Simulation summary

Crystal, Space group, System, expt., Method, Remark, Result
BiHg3I3, "P31m, No. 157", -, -, hybrid DFT (HSE06), -, computed least direct gap 2.14 eV
TbPdAuGe, "Pna21, No. 33", -, -, DFT (PBE), 4f moments left out, net magnetic moment 0.00 μB/atom
platinum tetraiodide (PtI4), "Fdd2, No. 43", -, -, hybrid DFT (HSE06), -, computed band gap 0.00 eV
TlMn3AlO8, R-3m, -, -, r2SCAN+rVV10, -, formation energy -2.15 eV/atom
ScBeCF, "P-3m1, No. 164", -, -, DFT (r2SCAN), -, computed band gap 1.61 eV
Sr2EuSbO6, R-3, -, -, DFT (r2SCAN), -, volume that the moments add 0.31 %; magnetic deformation 0.26 %
LaAuS, Pnma, -, -, DFT (PBE), -, volume 27.5 Å³/atom
ScTi2Fe2Al3, "P4mm, No. 99", -, -, DFT (PBE), -, density 4.62 g/cm³; energy above competing phases 40 meV/atom; cohesive energy 4.76 eV/atom; states at Fermi level 0.59 per eV per atom
NaNb3O6, "Immm, No. 71", -, -, hybrid DFT (HSE06), -, band gap by HSE06 0.17 eV
CsBS2, "Immm, No. 71", -, -, hybrid DFT (HSE06), -, computed band gap 3.60 eV
BaMgSbF, "P4/nmm, No. 129", -, -, DFT (r2SCAN), -, formation energy -2.21 eV/atom
Tl2Ag2SnS4, "Ibam, No. 72", -, -, hybrid DFT (HSE06), -, computed least direct gap 2.52 eV
mercury(II) oxide (HgO), "P63/mcm, No. 193", -, "HgO (Pnma): cohesive energy = 401.32 kJ/mol, or 2.0797 eV per atom (enthalpy of atomisation at 298.15 K); HgO (montroydite, orthorhombic, Pnma): density = 11.22 g/cm³", r2SCAN+rVV10, -, density 9.18 g/cm³; cohesive energy 2.06 eV/atom
FeSO5, "P-1, No. 2", -, -, r2SCAN+U, -, formation energy -1.38 eV/atom
LuMnAl, "P4122, No. 91", -, -, DFT (PBE), -, largest atomic moment 2.26 μB; magnetisation 0.00 T; size of the spin polarisation at Fermi level 0.0 %; lead of parallel spins over the best other order -52 meV per magnetic atom
Cs14Cu11O13, "C2, No. 5", -, -, DFT (r2SCAN), the magnetic order is undecided, net magnetic moment 0.03 μB/atom
PTO (PbTiO3), "R-3, No. 148", -, -, hybrid DFT (HSE06), -, computed band gap 3.04 eV
CuAl2PN4, "Pnma, No. 62", -, -, DFT (r2SCAN), -, net magnetic moment 0.00 μB/atom
CuPdF6, C2, -, -, DFT (r2SCAN), -, density 5.15 g/cm³; energy above competing phases 8 meV/atom; cohesive energy 3.26 eV/atom
Ba2FeReO6, "P63mc, No. 186", -, "Ba2FeReO6 (double perovskite, Fm-3m): saturation moment per atom = 0.302 μB (polycrystal, at 6 T, low temperature, SQUID magnetometry)", DFT (r2SCAN), -, net magnetic moment 0.30 μB/atom
A15 Ta3Sb, -, -, volume = 18.24 Å³/atom (diffraction), DFT (r2SCAN), -, volume 18.3 Å³/atom
CaRh2Zn3, "P6/mmm, No. 191", -, -, DFT (r2SCAN), -, density 7.24 g/cm³; energy above competing phases -27 meV/atom; cohesive energy 3.38 eV/atom; states at Fermi level 0.33 per eV per atom
LaReN2, "I-42d, No. 122", -, -, DFT (PBE), -, volume 14.7 Å³/atom
MnPt3O6, "Cmmm, No. 65", -, -, DFT (r2SCAN), -, volume 11.4 Å³/atom
MnIBr, P3m1, -, -, r2SCAN+rVV10, -, net magnetic moment 0.00 μB/atom
AgMn2FeS4, I-42m, -, -, hybrid DFT (HSE06), -, computed band gap 1.84 eV
BaMgAs2S5, "C2, No. 5", -, -, hybrid DFT (HSE06), -, computed band gap 2.99 eV
PdGeTeO6, "P312, No. 149", -, -, hybrid DFT (HSE06), -, computed least direct gap 3.50 eV; density 6.50 g/cm³
CsVCl2F, Cmcm, transition: Néel, -, "PBE force theorem, mean field", -, mean-field Néel temperature by the force theorem 585 K
CsBiO2, C2/c, -, -, r2SCANh, -, computed band gap 3.38 eV
lead bromide iodide (PbIBr), "Pnma, No. 62", -, -, r2SCAN+rVV10, -, volume 32.7 Å³/atom
PrCoGe, "I41md, No. 109", -, -, DFT (PBE), -, density 7.33 g/cm³; energy above competing phases 64 meV/atom; states at Fermi level 0.75 per eV per atom